First-principles data

## LiLuS2 in R-3m
r2SCAN results
ε∞ (r2SCAN): 5.41

## K3BP2 in P42/mnm
r2SCAN results
ε∞ (r2SCAN): 3.74

## sodium rhenium oxide NaReO4 in I41/a, No. 88
r2SCAN results
ε∞ (r2SCAN): 2.93

## copper aluminum oxide CuAlO2 in I-4m2, No. 119
r2SCAN results
ε∞ (r2SCAN): 4.05
experiment: CuAlO2 (R-3m): electronic permittivity = 3.6 (single crystal, along c, refractive index from interference fringes)

## thallium lanthanum selenide TlLaSe2 in R-3m, No. 166
r2SCAN results
ε∞ (r2SCAN): 7.04

## cubic Na3SbSe4
r2SCAN results
ε∞ (r2SCAN): 5.45

## Ca2ScSbO6 in R3
r2SCAN results
ε∞ (r2SCAN): 3.84

## rubidium silver iridium chloride Rb2AgIrCl6 in Fm-3m, No. 225
r2SCAN results
ε∞ (r2SCAN): 4.22

## zinc aluminum telluride ZnAl2Te4 in I-4, No. 82
r2SCAN results
ε∞ (r2SCAN): 7.38

## rubidium aluminum oxide Rb3AlO3 in C2/m, No. 12
r2SCAN results
ε∞ (r2SCAN): 2.77

## strontium nickel hydride Sr2NiH4 in Pnma, No. 62
r2SCAN results
ε∞ (r2SCAN): 6.61

## cesium potassium antimonide CsK2Sb in Fm-3m, No. 225
r2SCAN results
ε∞ (r2SCAN): 6.09

## lithium silver palladium iodide LiAgPdI6 in R3, No. 146
r2SCAN results
ε∞ (r2SCAN): 15.68

## KSbF6 in R-3, No. 148
r2SCAN results
ε∞ (r2SCAN): 2.01

## matlockite-type PbIF
r2SCAN results
ε∞ (r2SCAN): 5.14

## cesium rubidium zirconium fluoride CsRbZrF6 in R3, No. 146
r2SCAN results
ε∞ (r2SCAN): 1.91